Calculated properties

Formula  Symmetry  Case  Theory  Remark  Calculated VBM–CBM gap [eV]  experiment
Ba2LaRuO6  R-3  -  HSE06  not the ground state  2.2  -
MoSi2-type Au2Al  I4/mmm  +3% biaxial strain in the (110) plane  mBEEF  -  0.0  unstrained Au2Al (phase not stated): band gap 0 eV (metallic, no gap)
TiSiC2  R3m  uniaxially strained by +1% along [0001]  sX-LDA  -  1.7  -
AgCs2GaF6  P-3m1  at the lattice parameters of AgTl2GaF6  HSE06  -  5.4  -
RuAl7  Fmmm  -  HSE06  -  0.0  -
alpha-beryllium monoxide  -  at 6 GPa  HSE06  -  9.8  BeO (wurtzite, P63mc) at ambient pressure: band gap 10.6 eV
ordered Mg0.75Hg0.25O  Pmmm  -  SCAN0  -  2.3  -
AgTeO3  P21/m  -  HSE06  -  2.8  -
YWO4  Cmmm  -3% (001) biaxial strain  BEEF-vdW  -  0.0  -
W3V  Cmcm  -  HSE06  -  0.0  -
Mg2Cd2SSe3  P3m1  -  DD-r2SCANH  -  2.9  -
RhIn2  I4/mcm  -  HSE03  -  0.0  -
CaLuSe2  R-3m  -  BEEF-vdW  -  0.0  -
SrTiO3  Pnma  on the lattice of CaTiO3  Hartree-Fock  doubtful  12.4  unstrained SrTiO3 (cubic perovskite): band gap 3.25 eV (indirect)
Ba2ZrPdO6  Fm-3m  -  WC  -  1.1  -
In3GaAsPSb2  Cm  (001) in-plane biaxial strain of -1.5%, no out-of-plane cell relaxation  HSE06  -  0.2  -